DFT results

| Formula | Space group | Theory | Remark | Volume [Å³/atom] | experiment |
|---|---|---|---|---|---|
| ZnCu2Au | #119 | DFT (PBEsol) | - | 13.3 | - |
| Sc3CoAu2 | P4/mmm | DFT (PBEsol) | - | 17.5 | - |
| InCsSe | #63 | PET-MAD-S 1.6 (machine-learned potential) | - | 36.5 | - |
| B2NP | #31 | PET-OMat-S (machine-learned potential) | - | 8.7 | - |
| GaHgRhIr | #216 | DFT (PBEsol) | - | 15.2 | - |
| AlPd2Ba | #194 | AM05 | - | 23.2 | - |
| Ge | #65 | HSE06 hybrid DFT | - | 18.7 | Ge (Fd-3m): volume 22.63 Å³/atom (298 K, diffraction) |
| Pb2CdS3 | Immm | DFT (PBEsol) | doubtful: it relaxed to a cell whose proportions differ from the given one's by over 8% | 23.7 | - |